Computed values

Crystal	Symmetry	Theory	Calculated electronic band gap [eV]	lab value
tetragonal Pd9GaSn2	P4/mmm, #123	DFT-r2SCAN	0.00	-
monoclinic LaAs2P3	P21/m, #11	DFT-HSE06	0.09	-
angelellite (Fe4O3(AsO4)2)	P-1, #2	GW (G0W0@r2SCAN)	2.60	-
tetragonal (PCl4)(Cl3)	P-421m, #113	DFT-HSE06	3.87	-
orthorhombic La5Y2In	Fmm2, #42	DFT-r2SCAN	0.00	-
cubic strontium chromium rhenium oxide	Fm-3m, #225	DFT-HSE06	0.00	Sr2CrReO6 (Fm-3m): band gap 0.21 eV (film, optical absorption and electrical transport)
Ni6Pt12Cu	R-3	DFT-r2SCAN	0.00	-
tetragonal CaLaFeO4	I4mm, #107	DFT-HSE06	3.66	-